Calculated properties

## β-iron disilicide
HSE results
lattice parameter along the a axis: 9.778 Å
unit-cell edge length b: 7.651 Å
c-axis length: 7.728 Å
mass density: 5.148 g/cm3
average nearest-neighbor distance ⟨dNN⟩: 2.295 Å
distance from silicon to the closest atom in its first coordination shell: 2.293 Å
observed: a = 9.877, b = 7.8, c = 7.832 Å (300 K, neutron powder diffraction, on the paper's own axes), density 4.94 g/cm³ (β, X-ray)